WSSe, 2D sheet, strained +1.6% along both in-plane axes; HSE06@PBE; calculated smallest direct gap: 1.960 eV
ErCr7O12 (space group Im-3); PBE+U (remark: 4f levels left out); calculated Eg sampled on the k-grid (possibly larger than the full-zone gap, set to 0 when less than 0.1 eV): 0.55 eV
BaSrIrO4 (space group I4mm), +2.4% biaxial strain in the (001) plane; GGA-PBEsol; volume: 14.7 Å^3/atom
Co6AgNi (space group P-6m2); EAM (force field); K0: 164 GPa
GeSi5 (space group Imm2), ε_[001] = +3%, uniaxial; Tersoff (force field) (remark: without LO-TO splitting); maximum zone-center phonon frequency (no LO-TO splitting): 524 cm^-1
α-Fe; DFT-LDA; volume: 10.4 Å^3/atom [expt.: volume = 11.78 Å³/atom (298 K, diffraction)]
MnTiCl6, 2D sheet, strained +2.4% along both in-plane axes; PBE+D2; electron affinity: 5.66 eV
NiAuSn8 (space group C222); SevenNet-l3i5 (machine-learned potential) (remark: without LO-TO splitting); maximum zone-center phonon frequency (no LO-TO splitting): 130 cm^-1
CdF2, 2D sheet; r2SCAN meta-GGA; avg. NN distance rNN: 2.256 Å; thickness between the outermost atoms: 1.970 Å; lattice parameter a: 3.515 Å; average distance from the F site to its 3 nearest neighbors: 2.256 Å
Mn3AsC (space group Pm-3m); GGA-PBEsol (remark: not the ground state; doubtful: it includes the strain energy of another functional's geometry); E_f: 0.00 eV/atom
BiNbP2I2 (space group P2/m); PBE+D3(BJ); E_f: -0.03 eV/atom
ordered GeS0.5Se0.5, 2D sheet; rSCAN; ionization potential: 4.46 eV
Ag2InSn (space group P3m1), under biaxial strain of -2% in the (0001) plane; RPBE; calculated energy gap: 0.00 eV
CsLiH4SO5 (space group Cm), +3% biaxial strain in the (001) plane, other dimensions held; GGA-PBE; me*: 0.99 mₑ
Mn6Co2CN (space group P4/mmm), keeping the Mn6Hg2CN lattice; GGA-PBE; avg. NN distance rNN: 2.180 Å; average distance from the Co site to its 12 nearest neighbors: 2.853 Å
PdBrCl (space group Cc); rev-vdW-DF2; me*: 0.65 mₑ